GGA-PBEsol run on monoclinic TiTaCu₂ (No. 10) finished: mass density = 10.25 g/cm3, mean nearest-neighbor separation = 2.695 Å, lattice constant a = 4.660 Å, b-axis length = 2.707 Å, unit cell dimension c = 4.822 Å, β angle of the conventional unit cell = 108.6 deg
r²SCAN run on LaIrPt (P-6m2) finished: mass density = 12.92 g/cm3, mean nearest-neighbor separation = 2.764 Å, lattice constant a = 4.369 Å, unit cell dimension c = 4.092 Å, mean distance d_avg of the 3 nearest atoms from the Pt site = 2.523 Å
GGA-PBEsol run on Mg2LuAg (F-43m) finished: mass density = 6.611 g/cm3, mean nearest-neighbor separation = 3.001 Å, lattice constant a = 6.931 Å, mean distance d_avg of the 8 nearest atoms from the Lu site = 3.001 Å
r²SCAN run on tetragonal CSi₄ (No. 119) finished: mass density = 2.621 g/cm3, mean nearest-neighbor separation = 2.126 Å, lattice constant a = 3.519 Å, unit cell dimension c = 25.45 Å, mean distance d_avg of the 4 nearest atoms from the C site = 2.026 Å
r²SCAN run on cubic CsLiSO₄ (No. 216) finished: mass density = 3.294 g/cm3, mean nearest-neighbor separation = 1.796 Å, lattice constant a = 7.806 Å, mean distance d_avg of the 4 nearest atoms from the S site = 1.478 Å
GGA-PBEsol run on orthorhombic ordered YAs₀.₇₅Sb₀.₂₅ (No. 65) finished: mass density = 5.841 g/cm3, mean nearest-neighbor separation = 2.890 Å, lattice constant a = 8.280 Å, b-axis length = 11.69 Å, unit cell dimension c = 4.124 Å, mean distance d_avg of the 6 nearest atoms from the Y site = 2.923 Å
HSE06 run on rhombohedral CsN₃ (No. 166) finished: mass density = 2.577 g/cm3, mean nearest-neighbor separation = 1.688 Å, lattice constant a = 4.794 Å, unit cell dimension c = 16.99 Å, mean distance d_avg of the 6 nearest atoms from the Cs site = 3.226 Å; vs measured: CsN3 (I4/mcm): density 3.5 g/cm³ (approximate)
r²SCAN run on trigonal LaZrCo₂Pb₂ (No. 164) finished: mass density = 9.658 g/cm3, mean nearest-neighbor separation = 2.762 Å, lattice constant a = 4.403 Å, unit cell dimension c = 7.807 Å, mean distance d_avg of the 4 nearest atoms from the Pb site = 2.724 Å
r²SCAN run on orthorhombic ZrZnSb₂ (No. 38) finished: mass density = 7.381 g/cm3, mean nearest-neighbor separation = 2.791 Å, lattice constant a = 4.071 Å, b-axis length = 3.914 Å, unit cell dimension c = 11.30 Å, mean distance d_avg of the 7 nearest atoms from the Zn site = 2.841 Å
r²SCAN run on tetragonal Na₂RaSnSe₄ (No. 121) finished: mass density = 4.718 g/cm3, mean nearest-neighbor separation = 2.741 Å, lattice constant a = 7.632 Å, unit cell dimension c = 8.539 Å, mean separation ⟨d⟩ between sodium and its 4 closest neighbors = 2.854 Å
r²SCAN run on orthorhombic Ge (No. 63) finished: mass density = 4.896 g/cm3, mean nearest-neighbor separation = 2.442 Å, lattice constant a = 4.009 Å, b-axis length = 11.17 Å, unit cell dimension c = 13.21 Å, mean distance d_avg of the 4 nearest atoms from the Ge site = 2.462 Å; vs measured: Ge (Fd-3m): density 5.36 g/cm³ (298 K)
r²SCAN run on monoclinic Ca₂RuPtO₆ (No. 12) finished: mass density = 6.900 g/cm3, mean nearest-neighbor separation = 2.074 Å, lattice constant a = 9.913 Å, b-axis length = 3.121 Å, unit cell dimension c = 7.348 Å, β angle of the conventional unit cell = 90.11 deg
r²SCAN run on cubic VRu₃ (No. 221) finished: mass density = 10.93 g/cm3, mean nearest-neighbor separation = 2.669 Å, lattice constant a = 3.775 Å, mean distance d_avg of the 12 nearest atoms from the Ru site = 2.669 Å
r²SCAN run on Si4C3Ge (P-43m), -1.5% biaxial strain in the (001) plane finished: mass density = 3.699 g/cm3, mean nearest-neighbor separation = 1.980 Å, shortest Ge–neighbor distance in the first coordination shell = 2.185 Å, maximum first-shell bond length around germanium = 2.185 Å, ε_zz (z normal to the (001) plane) = 1.020 %
r2SCAN+D3(BJ) run on monoclinic ordered GaSbTe₂.₅Se₀.₅ (No. 8) finished: mass density = 5.637 g/cm3, mean nearest-neighbor separation = 2.629 Å, lattice constant a = 22.91 Å, b-axis length = 4.215 Å, unit cell dimension c = 6.721 Å, β angle of the conventional unit cell = 93.21 deg
r²SCAN run on tetragonal NbMo₄Pt₂Rh (No. 115) finished: mass density = 12.84 g/cm3, mean nearest-neighbor separation = 2.534 Å, lattice constant a = 5.013 Å, unit cell dimension c = 4.991 Å, mean distance d_avg of the 14 nearest atoms from the Rh site = 2.892 Å
r²SCAN run on tetragonal ScHfTi₂P₂ (No. 107) finished: mass density = 6.488 g/cm3, mean nearest-neighbor separation = 2.645 Å, lattice constant a = 3.689 Å, unit cell dimension c = 14.34 Å, mean distance d_avg of the 5 nearest atoms from the Hf site = 2.706 Å
r²SCAN run on SrIn2Se4 (I422) finished: mass density = 5.063 g/cm3, mean nearest-neighbor separation = 2.713 Å, lattice constant a = 7.866 Å, unit cell dimension c = 6.712 Å, mean distance d_avg of the 8 nearest atoms from the Sr site = 3.341 Å
r²SCAN run on tetragonal ZrTi₂InB (No. 123) finished: mass density = 5.929 g/cm3, mean nearest-neighbor separation = 2.386 Å, lattice constant a = 4.365 Å, unit cell dimension c = 4.595 Å, mean distance d_avg of the 2 nearest atoms from the Zr site = 2.298 Å
r²SCAN run on monoclinic Ti₃ZnCu₂Ga₆ (No. 12) finished: mass density = 7.231 g/cm3, mean nearest-neighbor separation = 2.696 Å, lattice constant a = 9.380 Å, b-axis length = 5.526 Å, unit cell dimension c = 6.689 Å, β angle of the conventional unit cell = 91.80 deg
r²SCAN run on monoclinic In₅N₃As₂ (No. 5) finished: mass density = 6.418 g/cm3, mean nearest-neighbor separation = 2.272 Å, lattice constant a = 11.95 Å, b-axis length = 5.445 Å, unit cell dimension c = 8.488 Å, β angle of the conventional unit cell = 134.1 deg
r²SCAN run on trigonal ScHfNbO₆ (No. 163) finished: mass density = 6.308 g/cm3, mean nearest-neighbor separation = 2.021 Å, lattice constant a = 5.268 Å, unit cell dimension c = 9.033 Å, mean distance d_avg of the 6 nearest atoms from the Sc site = 2.161 Å
r²SCAN run on AlIn5SbAs5 (P1) finished: mass density = 5.234 g/cm3, mean nearest-neighbor separation = 2.564 Å, lattice constant a = 7.474 Å, b-axis length = 7.480 Å, unit cell dimension c = 7.609 Å, mean separation ⟨d⟩ between indium and its 4 closest neighbors = 2.725 Å
HSE06 run on orthorhombic MgMn₂Hg₂Te₅ (No. 44) (remark: not the ground state) finished: mass density = 5.739 g/cm3, mean nearest-neighbor separation = 2.789 Å, lattice constant a = 4.599 Å, b-axis length = 4.600 Å, unit cell dimension c = 32.10 Å, mean distance d_avg of the 4 nearest atoms from the Mn site = 2.771 Å
r²SCAN run on tetragonal CoNiP (No. 129) finished: mass density = 7.514 g/cm3, mean nearest-neighbor separation = 2.152 Å, lattice constant a = 3.449 Å, unit cell dimension c = 5.521 Å, average distance from the Ni site to its first coordination shell = 2.132 Å
r²SCAN run on rhombohedral Ba₂BiSbO₆ (No. 148) finished: mass density = 7.409 g/cm3, mean nearest-neighbor separation = 2.186 Å, lattice constant a = 6.080 Å, unit cell dimension c = 14.73 Å, mean separation ⟨d⟩ between barium and its 6 closest neighbors = 2.886 Å; vs measured: a = 6.059, c = 14.781 Å (diffraction)
r²SCAN run on rhombohedral V₃Mo₃Sn₂ (No. 155) finished: mass density = 8.971 g/cm3, mean nearest-neighbor separation = 2.568 Å, lattice constant a = 7.096 Å, unit cell dimension c = 8.635 Å, mean distance d_avg of the 12 nearest atoms from the Sn site = 2.801 Å
r²SCAN run on tetragonal CaLa₃Fe₄C₄ (No. 107) finished: mass density = 5.987 g/cm3, mean nearest-neighbor separation = 2.252 Å, lattice constant a = 4.881 Å, unit cell dimension c = 16.96 Å, mean separation ⟨d⟩ between calcium and its 13 closest neighbors = 3.113 Å, mean separation ⟨d⟩ between lanthanum and its 13 closest neighbors = 3.122 Å
r²SCAN run on orthorhombic CdZrO₃ (No. 62) finished: mass density = 6.615 g/cm3, mean nearest-neighbor separation = 2.134 Å, lattice constant a = 5.691 Å, b-axis length = 8.033 Å, unit cell dimension c = 5.526 Å, mean distance d_avg of the 8 nearest atoms from the Cd site = 2.536 Å
HSE06 run on orthorhombic ordered Mg₀.₇₅Hg₀.₂₅S₀.₂₅Se₀.₇₅ (No. 38) finished: mass density = 4.303 g/cm3, mean nearest-neighbor separation = 2.528 Å, lattice constant a = 4.216 Å, b-axis length = 8.389 Å, unit cell dimension c = 11.84 Å, mean separation ⟨d⟩ between magnesium and its 4 closest neighbors = 2.553 Å
r²SCAN run on orthorhombic PbGeSi₆ (No. 38) finished: mass density = 4.143 g/cm3, mean nearest-neighbor separation = 2.401 Å, lattice constant a = 3.975 Å, b-axis length = 7.981 Å, unit cell dimension c = 11.33 Å, mean distance d_avg of the 4 nearest atoms from the Pb site = 2.571 Å
r²SCAN run on cubic Ge₃As₄ (No. 215) finished: mass density = 5.270 g/cm3, mean nearest-neighbor separation = 2.472 Å, lattice constant a = 5.463 Å, mean distance d_avg of the 4 nearest atoms from the Ge site = 2.472 Å